Calculated properties

La3Al2Sn4 (C2/m, #12) was studied in r²SCAN, where its Al–Sn nearest-neighbor distance equals 2.72 Å and its La–Sn nearest-neighbor distance equals 3.31 Å.
Y2Mn5Co12 (R-3m, #166) was studied in r²SCAN, where its EFG tensor eigenvalue Vzz for Y equals 1.82 ×10²¹ V/m² and its asymmetry parameter η of the Y EFG tensor equals 0.00.
Fe3AuN (Pm-3m) was studied in r²SCAN, where its μ_0M_s equals 1.62 T and its spin polarization ratio at the Fermi level equals -71 %.
Within r²SCAN, Ca2Pt2Sb (C2/c, #15) is found to have a DOS at the Fermi level of 0.39 per eV per atom.
Within r2SCAN shifted to the HSE06 gap, Li4RhSbO6 (C2, #5) is found to have an index of refraction at 589 nm for light polarized perpendicular to the ab-plane of 1.94, a real part of the refractive index for E ∥ b at 589 nm of 2.06 and an a-axis refractive index at 589 nm of 2.06.
AgMnSnS4 (Imma, #74) was studied in r²SCAN, where its magnitude of the spin contribution to the manganese magnetic moment in the presence of SOC equals 3.72 Bohr magnetons.
Within r²SCAN, BaSr2Y6O12 (P-6, #174) is found to have a V/N of 15 Å³/atom.
MgWO4 (magnesium tungstate) (C2/c, #15) was studied in r2SCAN+rVV10, where its elastic shear modulus equals 48.2 GPa, its elastic modulus equals 116 GPa, its Poisson ratio (ν) equals 0.21, its ρ equals 6.46 g/cc, its bulk modulus equals 41.7 GPa and its universal anisotropy factor AU equals 3.0. When MgWO4 (P2/c) is measured, the density is 6.89 g/cm³. When MgWO4 (wolframite, P2/c) is measured, the bulk modulus is 160 GPa (powder, high-pressure x-ray diffraction).
Ba3AsN (C2/m, #12) was studied in r2SCAN+rVV10, where its EFG tensor eigenvalue Vzz for As equals 5.48 ×10²¹ V/m², its asymmetry parameter η of the As EFG tensor equals 0.70, its magnitude of e²qQ/h at the As site equals 41.2 MHz and its highest As NQR frequency equals 22.2 MHz.
AgFe(SO4)2 (C2/m, #12) was studied in r2SCAN+U, where its d(log moment)/d(log volume) equals 0.01 and its bulk modulus equals 33.4 GPa.
Hf5N4 (I4/m, #87) was studied in HSE, where its calculated band gap equals 0.0 eV.
Within HSE, C12H10Cl2N2Zn (P-1, #2) is found to have a calculated smallest valence-to-conduction band separation at the same k-point of 3.27 eV and a calculated band gap including spin-orbit coupling of 3.15 eV.
Within r²SCAN, Sr8Ni3N8 (C2/m, #12) is found to have a magnetic moment of 0.0 μ_B/atom.
SnSb4Se7 (P-3m1) was studied in r2SCAN+rVV10 shifted to the HSE06 gap, where its calculated E_onset − Eg equals 0.33 eV, its photon energy hν at the 10 per micron onset of direct absorption equals 1.16 eV, its absorption coefficient at 589 nm from direct transitions equals 77 per μm and its photovoltaic efficiency limit of a 0.5 μm film from direct optical transitions equals 5.1 %.
Within r²SCAN, Na5Li3Br8 (R-3m, #166) is found to have an average Bader charge of Na of 0.87 e, an average Bader charge of Li of 0.92 e and an average Bader charge of Br of -0.89 e.
Within r2SCAN+rVV10, Cs2CuBr7 (I4/mmm, #139) is found to have an average Bader volume per Cs atom of 40.4 Å³, an average Bader volume per Cu atom of 11.5 Å³ and an average Bader volume per Br atom of 35.1 Å³.